Calculated properties

crystal; space group; case; experimental value; theory; remark; result
Y6Bi17TcO36; P1; -; -; HSE06; -; calculated band-gap energy 2.73 eV
Mg16TeS15; I-43m; -; -; r2SCANh; -; calculated band-gap energy 4.01 eV
Sm4O4Se3; Amm2; -; optical gap = 1.9 eV (roughly, at an unstated temperature, by diffuse reflectance); HSE06; 4f levels left out; calculated band-gap energy 2.07 eV
Sc2Fe3Al; P63/mmc; -; -; r2SCAN; -; "energy gain of noncollinear order over the lowest collinear state 0.0 meV per magnetic atom; energy lowering due to spin noncollinearity with the structure frozen 0.0 meV per magnetic atom; noncoplanar stabilization energy relative to the most stable coplanar or collinear spin configuration 0.0 meV per magnetic atom; stabilisation energy of the lowest-energy order found (collinear or non-collinear) with respect to the candidate's own magnetic order 0.0 meV per magnetic atom; net magnetisation per magnetic atom with non-collinear spins allowed 0.00 Bohr magnetons; net magnetization μ₀M with unconstrained spin directions 0.00 T"
CaLa2SnO6; R3; -; -; HSE06; -; calculated direct band gap 5.69 eV
Ba3RuO6; P21/c; -; -; r2SCAN; -; enthalpy of formation -2.26 eV atom⁻¹
MgZn2Se3; Cc; -; -; G0W0@r2SCAN (with r2SCAN's spin-orbit coupling added); -; "calculated Eg^dir (G0W0+SOC) 3.20 eV; calculated direct QP gap minus fundamental QP gap (G_0W_0, SOC included) 0.00 eV"
Y2C electride; R-3m; -; -; r2SCAN+rVV10; -; "density 4.58 g cm⁻³; decomposition energy ΔEd (compound minus competing phases) -66 meV atom⁻¹; cohesive energy per atom 5.89 eV atom⁻¹; N(EF) 0.41 per eV per atom"
Ca16Cr15TeO48; P-1; -; -; r2SCAN+U; -; volume 10.6 A^3/atom
α'-Sr2SiO4; -; -; -; DD-r2SCANH with spin-orbit coupling; -; DD-r²SCANH direct–fundamental gap difference Eg,dir − Eg 0.00 eV
CaGa2P2; P63/mmc; (11-20) face, slab: large; -; the study of adsorption in HSE06+D4 (starting from r2SCAN+rVV10's structures); at this coverage; energy change on hydrogen adsorption using the HSE06 hybrid functional with Grimme's D4 dispersion -0.30 eV
ScZn8Si7Sb16; I-4; (101) face; -; r2SCAN; -; surface energy per unit area 0.59 J/m2
In2Ti5N3; R-3m; -; -; PBEsol; -; volume 13.1 A^3/atom
MgHg4S5; I-4m2; (001) face; -; r2SCAN+rVV10; may be polar; surface energy per unit area 1.49 J/m2
LiCd2InTe4; I-42m; -; -; HSE06; -; calculated band-gap energy 1.97 eV
HfMoO4; Cmmm; -; -; r2SCAN+rVV10; -; volume 11.9 A^3/atom